Q: What does HSE give for S-site Sb (SbS) in monoclinic Ba₃SSe₂ (space group C2/c) (1 of 6 replaced)?
A: The computed widest gap near the Fermi level is 0.955 eV, the computed gap between filled and empty levels is 0.709 eV and the net spin moment of the cell is 1 μB.

Task: estimate the r²SCAN result for orthorhombic BaAg₂GeSe₄ (space group I222).
Answer: computed widest gap near the Fermi level 0.505 eV and computed gap between filled and empty levels 0.505 eV
In experiments on BaAg2GeSe4 (I222), the band gap is 1.57 eV (298 K, diffuse reflectance).

Q: What does rVV10 give for neutral antisite Te on the S sublattice (TeS) (site 1 of 2) in monoclinic Mo₃S₃SeTe₂ (space group Cm) (36-atom host supercell)?
A: The computed widest gap near the Fermi level is 0.600 eV and the computed gap between filled and empty levels is 0.600 eV.

Q: What does GGA-PBEsol give for Cd substituting for Cu in ScCuSe2 (space group P3m1) (1 in 9)?
A: The computed widest gap near the Fermi level is 0.643 eV and the computed gap between filled and empty levels is 0.000 eV.

Q: What does GGA-PBEsol give for a neutral O monovacancy (VO) (5-fold site) in monoclinic Ba₂LuBiO₆ (space group C2/m) (30-atom host supercell) (remark: doubtful: the cell, or its vacuum, may be too small for this result)?
A: The computed widest gap near the Fermi level is 1.230 eV and the computed gap between filled and empty levels is 1.230 eV.

Q: What does DD-r2SCANH give for Pb-site Sn (SnPb) (next to 5 S and 1 Se) in orthorhombic ordered PbS₀.₇₅Se₀.₂₅ (space group Cmmm) (1 of 16 replaced)?
A: The computed widest gap near the Fermi level is 0.741 eV and the computed gap between filled and empty levels is 0.741 eV.

Q: What does DD-r2SCANH give for a neutral Pb monovacancy (VPb) (site 1 of 2) in orthorhombic Pb₃SnS₄ (space group Pmn2₁) (32-atom host supercell)?
A: The computed widest gap near the Fermi level is 0.924 eV and the computed gap between filled and empty levels is 0.924 eV.

Q: What does DD-r2SCANH give for In-site Sb (SbIn) in tetragonal AgInTe₂ (space group I4̄2d) (1 of 10 replaced)?
A: The computed widest gap near the Fermi level is 1.199 eV and the computed gap between filled and empty levels is 1.199 eV.
Experimentally, undoped AgInTe2 (I-42d) has a band gap of 0.95 eV (photoconductivity).

Task: estimate the SCAN0 result for rhombohedral P₄N₃Cl₁₁ (space group R3).
Answer: computed widest gap near the Fermi level 5.110 eV and computed gap between filled and empty levels 5.110 eV

Q: What does GGA-PBEsol give for Zn-site Ga (GaZn) (site 2 of 2) in tetragonal MnZn₃Te₄ (space group P4̄2m) (1 of 12 replaced) (remark: doubtful: the moment doesn't fit the electron count, so bands are partly filled on this k-mesh)?
A: The computed widest gap near the Fermi level is 0.378 eV and the computed gap between filled and empty levels is 0.000 eV.

Task: estimate the PBEsol+D3(BJ) result for hexagonal Bi₂Ge₃O₉ (space group P6₃/m).
Answer: computed widest gap near the Fermi level 3.253 eV and computed gap between filled and empty levels 3.253 eV

Task: estimate the r²SCAN result for a neutral P vacancy in Al3PAs2 (space group C2) (48-atom cell).
Answer: computed widest gap near the Fermi level 0.621 eV and computed gap between filled and empty levels 0.426 eV

Task: estimate the HSE result for InGaS3 (space group P61).
Answer: computed widest gap near the Fermi level 3.183 eV and computed gap between filled and empty levels 3.183 eV
Measurements on it find a band gap of 2.73 eV (imaging spectroscopic ellipsometry).

Task: estimate the GGA-PBEsol result for Fe substituting for Al in YAlO3 (space group Pnma) (1 in 8) (remark: doubtful: two programs disagree under PBEsol).
Answer: computed widest gap near the Fermi level 1.653 eV and computed gap between filled and empty levels 0.868 eV

Task: estimate the DD-PBE0 result for tetragonal Zn₂GeO₄ (space group I4₁/amd).
Answer: computed widest gap near the Fermi level 3.761 eV and computed gap between filled and empty levels 3.761 eV
When Zn2GeO4 (R-3) is measured, the band gap is 4.68 eV.

Task: estimate the HSE result for As-site Ge (GeAs) in rhombohedral RbK₂Cu₃As₂ (space group R3̄m) (1 of 8 replaced).
Answer: computed widest gap near the Fermi level 1.016 eV, computed gap between filled and empty levels 0.000 eV, net spin moment of the cell 1 μB and largest spin moment on one atom 0.233 μB

Task: estimate the evGW@r2SCAN result for chalcopyrite CuAlTe₂.
Answer: computed widest gap near the Fermi level 1.950 eV and computed gap between filled and empty levels 1.950 eV
Experimentally, it has a band gap of 2.06 eV.

Q: What does r2SCAN+rVV10 give for Ga substituting for Sn in Pb4SnSeTe4 (space group R-3m) (1 in 4)?
A: The computed widest gap near the Fermi level is 0.377 eV and the computed gap between filled and empty levels is 0.000 eV.

Task: estimate the HSE12s result for orthorhombic Ba₃InSe₄Br (space group Fmmm).
Answer: computed widest gap near the Fermi level 3.165 eV and computed gap between filled and empty levels 3.165 eV

Q: What does B3LYP give for a neutral O monovacancy (VO) (next to 2 Al) in tetragonal Ba₂AlNbO₆ (space group P4/mmm) (40-atom host supercell) (remark: doubtful: the moment doesn't fit the electron count, so bands are partly filled on this k-mesh)?
A: The computed widest gap near the Fermi level is 1.787 eV, the computed gap between filled and empty levels is 0.000 eV, the net spin moment of the cell is 1.5 μB and the largest spin moment on one atom is 0.211 μB.

Q: What does r²SCAN give for trigonal Cd₁₂Zn₄S₄AsSe₁₁ (space group P3m1) (remark: doubtful: the moment doesn't fit the electron count, so bands are partly filled on this k-mesh)?
A: The computed widest gap near the Fermi level is 0.600 eV and the computed gap between filled and empty levels is 0.000 eV.

Task: estimate the HSE06+D3(BJ) result for neutral antisite In on the Te sublattice (InTe) in monoclinic InTeI (space group C2/m) (36-atom host supercell).
Answer: computed widest gap near the Fermi level 0.677 eV and computed gap between filled and empty levels 0.000 eV

Task: estimate the HSE result for Ga-site Si (SiGa) in tetragonal GaAl₃As₂Sb₂ (space group P4̄m2) (1 of 4 replaced).
Answer: computed widest gap near the Fermi level 1.268 eV and computed gap between filled and empty levels 0.000 eV

Task: estimate the HSE result for GaAs (space group P42/mnm).
Answer: computed widest gap near the Fermi level 1.329 eV and computed gap between filled and empty levels 1.329 eV
In the lab, GaAs (F-43m) shows a band gap of 1.35 eV (direct).

Q: What does HSE give for Cl-site S (SCl) in cubic K₂MnCl₆ (space group Fm3̄m) (1 of 24 replaced) (remark: doubtful)?
A: The computed widest gap near the Fermi level is 0.868 eV and the computed gap between filled and empty levels is 0.868 eV.

Task: estimate the optB88-vdW result for Ge substituting for Si (site 1 of 3) in HP2-SiS2 (space group P21/c) (1 in 12).
Answer: computed widest gap near the Fermi level 2.550 eV and computed gap between filled and empty levels 2.550 eV

Task: estimate the GGA-PBEsol result for Cl substituting for S (site 5 of 7) in Cd5Zn3S7Se (space group P3m1) (1 in 21) (remark: doubtful).
Answer: computed widest gap near the Fermi level 0.625 eV

Task: estimate the HSE result for Si-site As (AsSi) (site 3 of 3) in orthorhombic ordered Sn₀.₃₇₅Si₀.₆₂₅ (space group Fmm2) (1 of 20 replaced).
Answer: computed widest gap near the Fermi level 0.378 eV and computed gap between filled and empty levels 0.000 eV

Task: estimate the HSE result for Ge-site Sb (SbGe) in orthorhombic ordered Si₀.₅Ge₀.₅ (space group Pnnm) (1 of 16 replaced).
Answer: computed widest gap near the Fermi level 1.064 eV and computed gap between filled and empty levels 0.000 eV
As measured, Si0.5Ge0.5 (alloy, amorphous) has an optical gap of 1.43 eV (film, hydrogenated a-Si,Ge:H, about 50 at.% Ge, magnetron sputtered, Tauc plot).

Task: estimate the SOGGA11-X result for rhombohedral Li₇TaO₆ (space group R3).
Answer: computed widest gap near the Fermi level 8.286 eV and computed gap between filled and empty levels 8.286 eV

Q: What does r2SCANh give for triclinic MgFe₂P₂O₈ (space group P1) (remark: doubtful)?
A: The computed widest gap near the Fermi level is 2.242 eV and the computed gap between filled and empty levels is 2.242 eV.

Task: estimate the LDA result for monoclinic GaAl₄PAs₄ (space group Cm).
Answer: computed widest gap near the Fermi level 1.500 eV and computed gap between filled and empty levels 1.500 eV